First-principles data

Al2AsPSe8 [C2] by r2SCAN+D3(BJ) (remark: doubtful: it relaxed to a cell whose proportions differ from the given one's by over 8%; without LO-TO splitting) -> highest optical phonon frequency at Γ 441 cm^-1
K2PtAs2 [Cmcm, orthorhombic], with the lattice vectors of K2PtP2 by MACE-MPA-0+D3(BJ) (machine-learned potential) (remark: doubtful: it relaxed to a cell whose proportions differ from the given one's by over 8%; without LO-TO splitting) -> highest optical phonon frequency at Γ 260 cm^-1
CsPbI3 [Cmcm] by PBEsol (remark: without LO-TO splitting) -> highest optical phonon frequency at Γ 107 cm^-1
BaCaBiSbO6 [R3] by r2SCAN+D3(BJ) (remark: without LO-TO splitting) -> highest optical phonon frequency at Γ 680 cm^-1
PbSe2 [I4/mcm, tetragonal], -0.75% [100] uniaxial strain by PET-OMAD-S (machine-learned potential) (remark: without LO-TO splitting) -> highest optical phonon frequency at Γ 251 cm^-1
Ag3Ga [Pm-3m, cubic] by PBEsol (remark: without LO-TO splitting) -> highest optical phonon frequency at Γ 171 cm^-1
ZrGe [Cmcm, orthorhombic], (001) biaxial strain, ε = -3% by PBEsol (remark: without LO-TO splitting) -> highest optical phonon frequency at Γ 273 cm^-1
Ba2MgN6C6O6 [R-3, rhombohedral] by r²SCAN (remark: without LO-TO splitting) -> highest optical phonon frequency at Γ 1571 cm^-1
LiCaAs [P-6m2, hexagonal] by WC (remark: without LO-TO splitting) -> highest optical phonon frequency at Γ 449 cm^-1
In2Au3As5 [R3m, rhombohedral] by MACE-MPA-0 (machine-learned potential) (remark: without LO-TO splitting) -> highest optical phonon frequency at Γ 185 cm^-1
Ca3WO6 [P21/c, monoclinic] by HSE06 (remark: without LO-TO splitting) -> highest optical phonon frequency at Γ 830 cm^-1; vs expt.: highest zone-centre phonon 811 cm⁻¹ (powder, Raman)
MoMnAl [I4mm, tetragonal] by PBEsol (remark: without LO-TO splitting) -> highest optical phonon frequency at Γ 372 cm^-1
tetragonal BaO2 [I4/mmm], +0.75% uniaxial strain along [001] by r²SCAN (remark: without LO-TO splitting) -> highest optical phonon frequency at Γ 903 cm^-1; vs expt.: unstrained BaO2 (I4/mmm): highest zone-centre phonon 843 cm⁻¹ (powder, Raman)
CdZn3S3Se [R3m, rhombohedral] by LDA (remark: without LO-TO splitting) -> highest optical phonon frequency at Γ 350 cm^-1
RbCsSc2Se4 [P-6m2, hexagonal] by LDA (remark: without LO-TO splitting) -> highest optical phonon frequency at Γ 294 cm^-1
W2IrCo [I4/mmm, tetragonal] by HSE06 (remark: without LO-TO splitting) -> highest optical phonon frequency at Γ 254 cm^-1
CrSeTe [P3m1, trigonal] by r2SCAN+rVV10 (remark: without LO-TO splitting) -> highest optical phonon frequency at Γ 257 cm^-1
NiP2O6 [C2/m, monoclinic], with the lattice vectors of NiV2O6 by PBEsol (remark: without LO-TO splitting) -> highest optical phonon frequency at Γ 1200 cm^-1
Sc2AlF9 [P-3m1, trigonal] by PBEsol (remark: without LO-TO splitting) -> highest optical phonon frequency at Γ 686 cm^-1
AgGaTe2 [I-42d], -1.5% uniaxial strain along [110] by PBEsol (remark: without LO-TO splitting) -> highest optical phonon frequency at Γ 202 cm^-1
Ti2SnN [R-3m, rhombohedral] by r²SCAN (remark: without LO-TO splitting) -> highest optical phonon frequency at Γ 583 cm^-1
ordered In0.5Al0.5N [P3m1, trigonal], -1.6% [1-100] uniaxial strain by PBEsol (remark: without LO-TO splitting) -> highest optical phonon frequency at Γ 712 cm^-1
IrIn6 [P4/mmm, tetragonal] by r²SCAN (remark: without LO-TO splitting) -> highest optical phonon frequency at Γ 158 cm^-1
Sc3Hf2AlRh6 [Immm, orthorhombic], (010) biaxial strain, ε = -1.2% by r²SCAN (remark: without LO-TO splitting) -> highest optical phonon frequency at Γ 277 cm^-1
Cs4Au4Se2TeS [Imm2, orthorhombic], with the lattice vectors of Rb4Au4Se2TeS by HSE06 (remark: without LO-TO splitting) -> highest optical phonon frequency at Γ 332 cm^-1
CuAu-ordered Ga0.5Al0.5N [P-4m2, tetragonal], under 6 GPa pressure by r²SCAN (remark: without LO-TO splitting) -> highest optical phonon frequency at Γ 733 cm^-1
Y2Ni2Ga [Immm] by PET-OMat-S (machine-learned potential) (remark: without LO-TO splitting) -> highest optical phonon frequency at Γ 203 cm^-1
gamma-InSe [R3m, rhombohedral], (0001) biaxial strain, ε = -2% by r2SCAN+D3(BJ) (remark: without LO-TO splitting) -> highest optical phonon frequency at Γ 237 cm^-1; vs expt.: unstrained InSe (γ (3R), R3m): highest zone-centre phonon 225 cm⁻¹ (single crystal, A1 nonpolar mode, Raman scattering)
Hf3Ga5 [Pmmm, orthorhombic] by PBEsol (remark: without LO-TO splitting) -> highest optical phonon frequency at Γ 217 cm^-1
CsCl-type LaAg by r²SCAN (remark: without LO-TO splitting) -> highest optical phonon frequency at Γ 95 cm^-1
Li2SnI6 [R-3] by LDA (remark: without LO-TO splitting) -> highest optical phonon frequency at Γ 281 cm^-1
Mg6Se4TeS [Cm, monoclinic] by PET-OMat-S (machine-learned potential) (remark: without LO-TO splitting) -> highest optical phonon frequency at Γ 324 cm^-1